SrLiN [P4_2/mmc, tetragonal] by PBE -> shear modulus (Hill average) 28.29 GPa, Young's modulus (Hill average) 72.36 GPa, elastic constant C11 110.5 GPa, elastic constant C12 22.38 GPa, elastic constant C13 29.40 GPa
CuCsBr3 [C222_1, orthorhombic], (010)-plane biaxial strain: -1.5%, cell clamped out of plane by PBEsol -> energy relative to the unstrained cell 1.573 meV/atom, mean in-plane stress, positive in tension -0.547 GPa
PdPtSi [I-4m2, tetragonal], in the unit cell of PtNiSi by PBEsol -> density of states within about 0.2 eV of the Fermi level 0.393 states/eV per atom, mean Fermi velocity 6.931 10⁵ m/s
Sn3Cu12Sb [Pmm2, orthorhombic] by MACE-MPA-0 (machine-learned potential) -> volume 14.5 Å³/atom
BaSrZr2O6 [Amm2] by LDA (remark: doubtful: it includes the strain energy of another functional's geometry) -> formation energy -3.65 eV/atom
Sr3HfTi2O9 [P4/mmm], at 2.5 GPa by PBEsol -> change in volume -1.338 %
Ga3Al3N4Sb2 [Amm2, orthorhombic] by PBE+D3(BJ) -> density 5.037 g/cm³, mean distance to the nearest neighbour 2.060 Å, lattice constant a 4.107 Å, lattice constant b 3.227 Å, lattice constant c 29.33 Å, mean distance from the Sb site to its 5 nearest neighbours 2.902 Å
MnHfSr2O6 [P4/mmm, tetragonal], in the unit cell of Sr2HfTiO6 by PBEsol -> magnetic moment 0.30 μB/atom
GeSc2Se2Te2 [I-4m2], +1.6% biaxial strain in the (001) plane by PBE -> computed band gap 0.28 eV
Sr6V3FeO14 [Amm2] by PBE+U -> formation energy -2.87 eV/atom
Sn2PbSSe2 [P-3m1, trigonal], (11-20) biaxial strain, ε = -1.2% by PBEsol -> lowest optical phonon at the zone centre (negative if imaginary) 37.14 cm⁻¹
HfSrO3 [P4/mbm, tetragonal] by PBE -> energy relative to the I4/mcm structure 6.32 meV/atom
Sn3GeO8 [Cmmm, orthorhombic] by HSE06@PBE -> computed band gap 2.30 eV
w-BN [P63mc], at 8 GPa by PBE -> lowest optical phonon at the zone centre (negative if imaginary) 476.4 cm⁻¹, mean electronic relative permittivity 4.535, long-wavelength refractive index (mean over directions) 2.130, birefringence (extraordinary less ordinary index) 0.037 [measured: BN (F-43m) at ambient pressure: electronic permittivity 4.5; BN (cubic, F-43m) at ambient pressure: refractive index 2.12; BN (hexagonal layered (hBN), P63/mmc) at ambient pressure: size of the birefringence 0.9 (single crystal, at 250 nm, optically negative, imaging spectroscopic ellipsometry)]
Zn4CuMn3 [Im-3m, cubic], (111) biaxial strain, ε = -3% by SevenNet-0 (machine-learned potential) -> volume 13.2 Å³/atom
NbYO4 [Pmn2_1, orthorhombic] by PBE+rVV10L (remark: doubtful) -> electron effective mass 3.88 m_e
CsCl-type AgMg, pressurized to 12 GPa by PBEsol -> volume 15.6 Å³/atom [measured: AgMg (Pm-3m) at ambient pressure: volume 18.00 Å³/atom (diffraction)]
GeSiO4 [Cc], +0.8% biaxial strain in the (001) plane by PBE -> lattice constant a 5.159 Å, lattice constant b 8.951 Å, lattice constant c 8.491 Å, density 2.792 g/cm³, shortest distance from O to its first shell of neighbours 1.636 Å, strain normal to the (001) plane -0.221 %
Co4Ru2MoW [Amm2, orthorhombic] by PET-OMat-S (machine-learned potential) -> volume 12.4 Å³/atom
PbLi2GeSe4 [I-4, tetragonal] by PBEsol -> computed smallest direct gap 1.196 eV
In2Sc5N7 [I4/mmm, tetragonal], (110) biaxial strain, ε = +1% by MACE-MPA-0 (machine-learned potential) -> volume 12.1 Å³/atom
TiY3O6 [P-62m, hexagonal], (0001) biaxial strain, ε = +2% by r2SCAN -> computed band gap 0.00 eV
Ga2InN3 [P3m1, trigonal], +2.25% shear deformation between [11-20] and [0001] by PBEsol -> mean distance to the nearest neighbour 1.982 Å, shortest distance from N to its first shell of neighbours 1.922 Å, longest distance from N to its first shell of neighbours 2.174 Å
Nb6CN2 [P312, trigonal] by LDA -> volume 13.3 Å³/atom
InAg2Au2 [P3m1, trigonal] by PBE (remark: doubtful: it includes the strain energy of another functional's geometry) -> formation energy 0.03 eV/atom
Al2YLaO6 [I-42m, tetragonal] by RPBE -> computed band gap 3.78 eV
GaInSc2O6 [P-6m2, hexagonal] by HSEsol -> computed band gap 3.93 eV
CuCo2GaO4 [C2/m], +0.8% biaxial strain in the (100) plane by LDA -> lattice constant a 11.66 Å, lattice constant b 2.795 Å, lattice constant c 4.859 Å, density 6.666 g/cm³, mean distance to the nearest neighbour 1.886 Å, shortest distance from Co to its first shell of neighbours 1.861 Å
SnZrBa2O6 [P4/mmm, tetragonal], (001) biaxial strain, ε = +1.2% by PBEsol -> lattice constant a 4.216 Å, lattice constant c 8.208 Å, density 6.610 g/cm³, mean distance to the nearest neighbour 2.245 Å, shortest distance from Sn to its first shell of neighbours 2.033 Å, longest distance from Sn to its first shell of neighbours 2.108 Å
SnGe3Si12 [Cm, monoclinic] by PBEsol -> lattice constant a 17.06 Å, lattice constant b 3.921 Å, lattice constant c 12.99 Å, density 3.287 g/cm³, mean distance to the nearest neighbour 2.372 Å, β of the conventional cell 128.5 °
Cs6OCl4 [R-3c, rhombohedral], uniaxial strain ∥ [0001]: -1% by r2SCAN -> energy relative to the unstrained cell 0.287 meV/atom, uniaxial stress, positive in tension -0.233 GPa
Nb2ScKO6 [P4/mmm, tetragonal] by MACE-MPA-0 (machine-learned potential) (remark: without LO-TO splitting) -> highest zone-center phonon 707 cm-1